First-principles data

Task: estimate the rev-vdW-DF2 result for CsMoIn2F6 [Fm-3m, No. 225].
Answer: largest spin moment on one atom 2.483 μB

Q: What does rigid-ion Morse (force field) give for ZrO2 [C2/m]?
A: The volume is 15 Å³ per atom.
When ZrO2 (P21/c) is measured, the volume is 11.72 Å³/atom (diffraction).

Task: estimate the GGA-PBEsol result for GeSiCSn [Pmn21].
Answer: calculated band gap 0.0 eV

Task: estimate the GGA-PBE result for Ru2CoNiSi8 [R3m].
Answer: volume 14 Å³ per atom

Task: estimate the GGA-PBE result for Hg2CuTi-type Ti2CoSi (+1% (001) biaxial strain).
Answer: net moment 0.8 μB per atom

Q: What does GGA-PBE give for ScFe12B6 [R-3m, No. 166]?
A: The volume is 10 Å³ per atom.

Q: What does MS2 give for rock-salt NaBr [Fm-3m]?
A: The mean electron mass is 0.34 electron masses.

Task: estimate the GGA-PBEsol result for LaAg2In [Fm-3m] (+2.25% biaxial strain in the (110) plane, other dimensions held).
Answer: density of states within about 0.2 eV of the Fermi level 0.436 states/eV per atom, mean Fermi velocity 5.946 10⁵ m/s, energy relative to the unstrained cell 12.22 meV/atom and mean in-plane stress, positive in tension 3.653 GPa

Task: estimate the GGA-PBE result for Li7Sn2 [Cmmm, No. 65].
Answer: elastic Debye temperature 358.7 K

Task: estimate the GFN1-xTB (tight binding) result for Ga3AlO6 [Cm, No. 8] (+1% (100) biaxial strain).
Answer: volume 11 Å³ per atom

Task: estimate the r2SCAN meta-GGA result for zinc-blende silicon carbide (remark: doubtful: it includes the strain energy of another functional's geometry).
Answer: energy relative to the P3m1 structure -0.73 meV/atom

Q: What does GGA-PBE give for Ti2NbN3 [Immm, No. 71] (+1% (100) biaxial strain)?
A: The volume is 10 Å³ per atom.